First-principles data

| compound | symmetry | measured | theory | result |
|---|---|---|---|---|
| CoB | Pnma | a = 5.243, b = 3.037, c = 3.948 Å (diffraction, on the paper's own axes) | B3LYP | lattice constant a 5.157 Å; lattice constant b 3.066 Å; lattice constant c 3.885 Å |
| KInS2 | C2/c | - | DFT-r2SCAN | lattice constant a 11.077 Å; lattice constant c 15.061 Å; cell angle β 100.69 degrees |
| hcp Lu | - | a = 3.5, c = 5.55 Å (cph) | vdW-DF3-opt2 | lattice constant a 3.459 Å; lattice constant c 5.374 Å |
| L21 Ru₂MnSi | - | a = 5.887 Å (powder) | r²SCANh | lattice constant a 5.878 Å |